Computed values

We ran PET-OMat-S (machine-learned potential) on LiTiPtTl (space group F-43m) and found that its formation energy is -0.44 eV per atom. When MgCaPt2Al2 (space group P-3m1) is calculated with r²SCAN, the mass density is 7.406 g cm⁻³, the mean NN distance is 2.700 angstrom, the cell length a is 4.368 angstrom, the unit-cell parameter c is 6.899 angstrom and the mean Ca-site bond distance (CN = 14) is 3.321 angstrom. We ran PET-OMAD-S (machine-learned potential) on Al4YSr (space group F-43m) (+1% biaxial strain in the (110) plane) and found that its elastic strain energy is 1.632 meV atom⁻¹ and its direction-averaged in-plane stress σip (positive for tension) is 1.236 GPa. When Al2AgPt2Ru (space group P-4m2) is calculated with HSE, the volume is 17.4 Å³/atom. When PtZnCaGe2 (space group I-4m2) is calculated with GGA-PBEsol (remark: doubtful: the cell is unstable against strain in DFT), the bulk elastic modulus is 92 GPa. When FePdOTe (space group P4/nmm) (at 4.5 GPa) is calculated with mBEEF (remark: doubtful: it relaxed to a cell whose proportions differ from the given one's by over 8%), the magnetic moment is 1.08 μB/atom. When Au4GeBi2S (space group I4/mmm) is calculated with HISS, the calculated band gap is 0.00 eV. We ran HSEsol+SOC on NaGeSb (space group P6_3mc) (+2% biaxial strain in the (0001) plane) (remark: doubtful: the gap is so narrow that the bands may be crossed or inverted) and found that its calculated band gap is 0.14 eV. When gamma-tungsten(VI) oxide is calculated with PET-MAD-S 1.6 (machine-learned potential), the volume is 13.5 Å³/atom. Experimentally, WO3 (P21/c) has a volume of 13.22 Å³/atom (diffraction). When GaHg2CuTe4 (space group I-42m) is calculated with PET-OMat-S (machine-learned potential), the modulus of rigidity (Hill average) is 16.82 GPa, the isotropic Young's modulus in the Voigt–Reuss–Hill (VRH) scheme is 44.12 GPa, the elastic tensor component C11 is 52.70 GPa, the elastic tensor component C12 is 30.88 GPa, the elastic tensor component C13 is 33.16 GPa and the elastic tensor component C33 is 51.69 GPa. We ran TPSSh on calcium nitride (space group P-3m1) (-2.4% biaxial strain in the (10-10) plane) and found that its calculated band gap is 2.35 eV. In the lab, unstrained Ca3N2 (α, anti-bixbyite, Ia-3) shows a band gap of 1.55 eV. We ran r²SCAN on TlLiSSe (space group Cc) and found that its formation energy is -0.76 eV per atom. When PbZr2GeS6Se2 (space group Cm) is calculated with PBEsol0, the calculated smallest valence-to-conduction band gap at the same k-point is 1.916 eV. When GaY3N (space group Pm-3m) is calculated with vdW-DF3-opt2, the volume is 20.9 Å³/atom. When LaSc2N (space group R-3m) (on the lattice of YSc2N) is calculated with GGA-PBEsol, the mean NN distance is 2.473 angstrom and the mean La-site bond distance (CN = 12) is 3.384 angstrom. When α-cristobalite silica (space group P4_12_12) is calculated with HSE, the calculated smallest valence-to-conduction band gap at the same k-point is 7.417 eV. As measured, SiO2 (P42/mnm) has an optical gap of 8.75 eV (single crystal, 290 K, optical absorption threshold). When Sc2Te (space group P63mc) is calculated with HSE, the calculated band gap is 0.00 eV. We ran rVV10 on Sn3TiS8 (space group P2/m) and found that its cell length a is 5.790 angstrom, its lattice parameter b is 3.666 angstrom, its unit-cell parameter c is 12.85 angstrom, its mass density is 4.022 g cm⁻³, its mean NN distance is 2.555 angstrom and its β angle of the conventional unit cell is 90.88 deg. We ran HSE on TaVWRu (space group P4mm) (-1.5% uniaxial strain along [110]) and found that its calculated band gap is 0.00 eV. We ran r²SCAN on D022 Ni3V (space group I4/mmm) (+1.12% shear strain between [100] and [001]) and found that its density of states within about 0.2 eV of the Fermi energy is 0.616 states/eV per atom, its mean magnitude of the group velocity on the Fermi surface is 2.906 10⁵ m/s, its elastic strain energy is 0.644 meV atom⁻¹ and its stress in shear is 1.696 GPa. When Cs2AuI (space group Fm-3m) is calculated with r²SCAN, the formation energy is -1.11 eV per atom. When KHTe (space group P2_1/m) is calculated with HSE, the formation energy is -0.59 eV per atom. When Gd2CN2O2 (space group P-3m1) is calculated with r²SCAN, the largest on-site spin moment is 6.753 μ_B. We ran optB86b-vdW on ScLuRb2S4 (space group P-3m1) and found that its volume is 24.8 Å³/atom. We ran PET-MAD-S 1.6 (machine-learned potential) on TiHf2SiC4 (space group P3m1) and found that its formation energy is -0.29 eV per atom. We ran HISS on AlFe4VSi2 (space group R-3m) (-0.75% biaxial strain in the (10-10) plane) and found that its frequency of the lowest Γ-point optical mode (negative values denote imaginary frequencies) is 242.1 cm^-1. When ScY3O6 (space group R-3) (-1% uniaxial strain along [11-20]) is calculated with r²SCAN (remark: without LO-TO splitting), the top zone-centre optical mode is 642 cm^-1. When SbAu3 (space group Pmmn) is calculated with GGA-PBEsol, the frequency of the lowest Γ-point optical mode (negative values denote imaginary frequencies) is 14.90 cm^-1. When rhombohedral aluminum carbide (space group R-3m) (+2.4% uniaxial strain along [11-20], other dimensions held) is calculated with HSE, the calculated band gap is 1.92 eV. Measurements on unstrained Al4C3 (R-3m) find a band gap of 2.3 eV (single crystal, optical absorption). When CuMoZr2 (space group P4/mmm) is calculated with r²SCAN, the density of states within about 0.2 eV of the Fermi energy is 0.858 states/eV per atom and the mean magnitude of the group velocity on the Fermi surface is 3.778 10⁵ m/s. We ran HISS+SOC on ordered MgS0.8Te0.2 (space group R3m) and found that its electron effective mass is 0.27 m0. When ZrCoNi4 (space group F-43m) (at 2.5 GPa) is calculated with EAM (force field) (remark: without LO-TO splitting), the top zone-centre optical mode is 453 cm^-1.